Simulation summary

AlBP2 (space group P3m1) by PET-MAD-S 1.6 (machine-learned potential) (remark: doubtful: it includes the strain energy of another functional's geometry) => formation energy 0.02 eV atom⁻¹
Sc5GaN6 (space group P-3m1) by MACE-MPA-0 (machine-learned potential) => Voigt–Reuss–Hill shear modulus 137.0 GPa, E_Hill 334.2 GPa, C11 406.1 GPa, C12 109.1 GPa, C13 84.44 GPa, C33 422.4 GPa
MgZn2O3 (space group Cm) by r²SCAN => minimum distance from Zn to its nearest neighbors 1.970 Å, d_max from Zn to its first coordination shell 1.994 Å
β-TaNO (space group P21/c) by HSE06@PBE => calculated lowest direct bandgap 3.531 eV; vs lab value: smallest direct gap = 2.67 eV (powder, optical)
IrNi7Si8 (space group Cm), external pressure of 6 GPa by PW91 => average volume per atom 12.3 Å3/atom
MnSO4 (space group Cmcm) by DFT-LDA => calculated VBM–CBM gap 1.54 eV
rock salt YAs, -0.75% [001] uniaxial strain by CHGNet 0.3.0 (machine-learned potential) => ΔE vs. the undeformed cell 0.402 meV per atom, applied uniaxial stress (σ > 0 for tension) -0.661 GPa
MgSiP2 (space group Pna21) by SevenNet-l3i5 (machine-learned potential) => average volume per atom 21.3 Å3/atom; vs lab value: MgSiP2 (I-42d): volume = 20.65 Å³/atom (diffraction)
TiTa3O8 (space group P2/m) by GGA-PBEsol => formation energy -2.82 eV atom⁻¹
Sn4Si3C (space group Pm) by rev-vdW-DF2 => electronic DOS in a window of about ±0.2 eV centered on the Fermi energy 0.297 states/eV per atom, Voigt–Reuss–Hill shear modulus 22.22 GPa, E_Hill 58.18 GPa
In5N2Sb3 (space group I-4m2) by GGA-PBE => electronic DOS in a window of about ±0.2 eV centered on the Fermi energy 0.378 states/eV per atom
ZnSnO2 (space group P4mm), external pressure of 2 GPa by PBE+D3(BJ) => calculated VBM–CBM gap 1.13 eV